Simulation summary

Q: What does WC give for cubic Ti3Sn [#221] (+2.4% biaxial strain in the (110) plane, other dimensions held)?
A: The electronic density of states near the Fermi level (within about 0.2 eV) is 1.555 states/eV per atom and the mean Fermi velocity ⟨v_F⟩ is 1.735 10⁵ m/s.

Task: estimate the DFT-PBEsol result for Mn3Ru4Zn [R-3m].
Answer: electronic density of states near the Fermi level (within about 0.2 eV) 0.753 states/eV per atom, spin polarization near E_F 59.82 % and largest single-site spin moment (m_max) 2.684 Bohr magnetons

Q: What does optB88-vdW give for a free-standing 2D crystal of MoReS4?
A: The electronic density of states near the Fermi level (within about 0.2 eV) is 0.568 states/eV per atom.

Task: estimate the DFT-r2SCAN result for hexagonal Sc3NiCu2Al3 [#189].
Answer: electronic density of states near the Fermi level (within about 0.2 eV) 0.505 states/eV per atom

Task: estimate the TM result for ZrNbCN [Pmma] (+1% biaxial strain in the (001) plane).
Answer: electronic density of states near the Fermi level (within about 0.2 eV) 0.255 states/eV per atom, ΔE vs. the undeformed cell 4.362 meV atom⁻¹ and average in-plane stress (tensile positive) 6.014 GPa

Task: estimate the DFT-r2SCAN result for hexagonal CrMoRu6 [#187] (+2% uniaxial strain along [11-20]).
Answer: electronic density of states near the Fermi level (within about 0.2 eV) 1.050 states/eV per atom, ΔE vs. the undeformed cell 6.858 meV atom⁻¹ and tension-positive uniaxial stress 7.752 GPa

Q: What does DFT-PBEsol give for hexagonal Al2CoSn [#194] (on the lattice of Mg2CoSn)?
A: The electronic density of states near the Fermi level (within about 0.2 eV) is 0.757 states/eV per atom, the spin polarization near E_F is -3.12 % and the largest single-site spin moment (m_max) is 0.528 Bohr magnetons.

Task: estimate the DFT-HSE06 result for tetragonal PtNiSi [#129].
Answer: electronic density of states near the Fermi level (within about 0.2 eV) 0.084 states/eV per atom

Task: estimate the DFT-r2SCAN result for tetragonal La2SnO2 [#139].
Answer: electronic density of states near the Fermi level (within about 0.2 eV) 0.354 states/eV per atom

Task: estimate the DFT-r2SCAN result for rhombohedral Ti4InGaC2 [#166].
Answer: electronic density of states near the Fermi level (within about 0.2 eV) 0.320 states/eV per atom

Q: What does DFT-PBEsol give for rhombohedral W5Al2C3 [#166]?
A: The electronic density of states near the Fermi level (within about 0.2 eV) is 0.643 states/eV per atom.

Task: estimate the LDA+SOC result for tetragonal SnSe3 [#129] (remark: doubtful: it relaxed to a cell whose proportions differ from the given one's by over 8%).
Answer: electronic density of states near the Fermi level (within about 0.2 eV) 0.432 states/eV per atom

Q: What does DFT-PBEsol give for tetragonal CoRh2Pd2 [#139]?
A: The electronic density of states near the Fermi level (within about 0.2 eV) is 1.677 states/eV per atom, the spin polarization near E_F is 10.71 % and the largest single-site spin moment (m_max) is 1.561 Bohr magnetons.

Q: What does optB86b-vdW give for monoclinic CdSnS [#11]?
A: The electronic density of states near the Fermi level (within about 0.2 eV) is 0.269 states/eV per atom.

Task: estimate the DFT-r2SCAN result for orthorhombic Co2InAg3Al4 [#38].
Answer: electronic density of states near the Fermi level (within about 0.2 eV) 0.267 states/eV per atom, spin polarization near E_F 2.55 % and largest single-site spin moment (m_max) 0.777 Bohr magnetons

Q: What does DFT-PBEsol give for CsCo2Se2 [I4/mmm]?
A: The electronic density of states near the Fermi level (within about 0.2 eV) is 0.829 states/eV per atom, the spin polarization near E_F is 38.94 %, the largest single-site spin moment (m_max) is 0.766 Bohr magnetons, the MAE per atom (> 0 for easy axis) is -0.180 meV atom⁻¹, the MCA energy density (+ easy axis, − easy plane) is -1.374 MJ/m³ and the orbital magnetic moment of the most magnetic element is 0.018 Bohr magnetons.
In experiments on it, the ordered moment is 0.772 μB (single crystal, for Co, 10 K, single-crystal neutron diffraction).

Q: What does DFT-PBEsol give for tetragonal V7Cu [#139]?
A: The electronic density of states near the Fermi level (within about 0.2 eV) is 1.171 states/eV per atom, the G_Hill is 53.34 GPa, the E_VRH is 146.7 GPa, the elastic stiffness constant C11 is 273.9 GPa, the elastic stiffness constant C12 is 157.5 GPa and the elastic stiffness constant C13 is 154.6 GPa.

Q: What does HISS give for Sc2IrCu [Fm-3m]?
A: The electronic density of states near the Fermi level (within about 0.2 eV) is 0.388 states/eV per atom, the mean Fermi velocity ⟨v_F⟩ is 6.310 10⁵ m/s, the G_Hill is 52.19 GPa, the E_VRH is 138.9 GPa, the elastic stiffness constant C11 is 189.7 GPa and the elastic stiffness constant C12 is 109.8 GPa.

Q: What does HSE06+D3(BJ) give for 1T-SiTe2 [P-3m1] (-1.5% uniaxial strain along [11-20]) (remark: doubtful: the k-mesh, or the interpolation on it, may be too coarse)?
A: The electronic density of states near the Fermi level (within about 0.2 eV) is 0.308 states/eV per atom and the mean Fermi velocity ⟨v_F⟩ is 5.681 10⁵ m/s.

Task: estimate the revTPSS result for La2Ru4GeSb3 [P-4m2] (remark: doubtful).
Answer: electronic density of states near the Fermi level (within about 0.2 eV) 0.749 states/eV per atom

Q: What does DFT-r2SCAN give for orthorhombic Ta3Pt [#65] (at 8 GPa)?
A: The electronic density of states near the Fermi level (within about 0.2 eV) is 0.893 states/eV per atom and the mean Fermi velocity ⟨v_F⟩ is 4.213 10⁵ m/s.

Q: What does DFT-r2SCAN give for cubic CrIr7 [#225] (-1.5% biaxial strain in the (111) plane)?
A: The electronic density of states near the Fermi level (within about 0.2 eV) is 0.746 states/eV per atom, the spin polarization near E_F is 19.65 % and the largest single-site spin moment (m_max) is 2.635 Bohr magnetons.

Q: What does DFT-r2SCAN give for Mo4Cr [I4/m]?
A: The electronic density of states near the Fermi level (within about 0.2 eV) is 0.623 states/eV per atom.

Q: What does BLYP give for rhombohedral NiAu2AgIn2 [#160]?
A: The electronic density of states near the Fermi level (within about 0.2 eV) is 0.517 states/eV per atom.

Task: estimate the OFR2 result for tetragonal VFe6Ir [#123] (remark: doubtful).
Answer: electronic density of states near the Fermi level (within about 0.2 eV) 0.675 states/eV per atom, spin polarization near E_F -4.98 % and largest single-site spin moment (m_max) 2.613 Bohr magnetons

Q: What does DFT-HSE06 give for Fe2Si [P-3m1]?
A: The electronic density of states near the Fermi level (within about 0.2 eV) is 0.334 states/eV per atom, the spin polarization near E_F is -22.76 % and the largest single-site spin moment (m_max) is 2.974 Bohr magnetons.

Task: estimate the DFT (LDA) result for cubic Sc2Ni6B [#225] (+2.4% uniaxial strain along [110], other dimensions held).
Answer: electronic density of states near the Fermi level (within about 0.2 eV) 0.661 states/eV per atom

Task: estimate the rMS-RPBEl result for A15 V3Ge [#223].
Answer: electronic density of states near the Fermi level (within about 0.2 eV) 1.461 states/eV per atom

Task: estimate the DFT (LDA) result for orthorhombic HfZrCo2Zn2 [#38] (+4.5% shear strain between [010] and [100]).
Answer: electronic density of states near the Fermi level (within about 0.2 eV) 0.573 states/eV per atom

Task: estimate the vdW-DF-C09 result for rhombohedral indium(III) antimonide (InSb) [#166].
Answer: electronic density of states near the Fermi level (within about 0.2 eV) 0.642 states/eV per atom and mean Fermi velocity ⟨v_F⟩ 9.747 10⁵ m/s

Q: What does optB86b-vdW give for orthorhombic La4AsPTe2 [#25] (-3% biaxial strain in the (001) plane, other dimensions held)?
A: The electronic density of states near the Fermi level (within about 0.2 eV) is 0.350 states/eV per atom.

Task: estimate the DFT-r2SCAN result for tetragonal Ti2CrIr2CuGa2 [#115] (+1% uniaxial strain along [100]).
Answer: electronic density of states near the Fermi level (within about 0.2 eV) 0.414 states/eV per atom, spin polarization near E_F -24.69 % and largest single-site spin moment (m_max) 2.046 Bohr magnetons